{"compound": "AlGaO6W", "space_group": "P42nm", "method": "r2SCAN+rVV10", "computed band gap [eV]": 1.84}
{"compound": "Cs2S4Zn3", "space_group": "Ibam", "system": "ion: Zn, by: vacancy, directions: 1", "method": "r2SCAN (on a learned potential's structures, which DFT didn't relax again where its forces were small, with any size correction from that potential's own relaxations)", "zinc vacancy migration energy [eV]": 0.40}
{"compound": "Co2HfLu", "space_group": "Fm-3m", "method": "r2SCAN meta-GGA", "computed band gap [eV]": 0.00}
{"compound": "LiTa3O8", "space_group": "C2/c", "method": "r2SCAN meta-GGA", "V/N [Å³ per atom]": 11.5, "measured": "volume 11.41 Å³/atom (diffraction)"}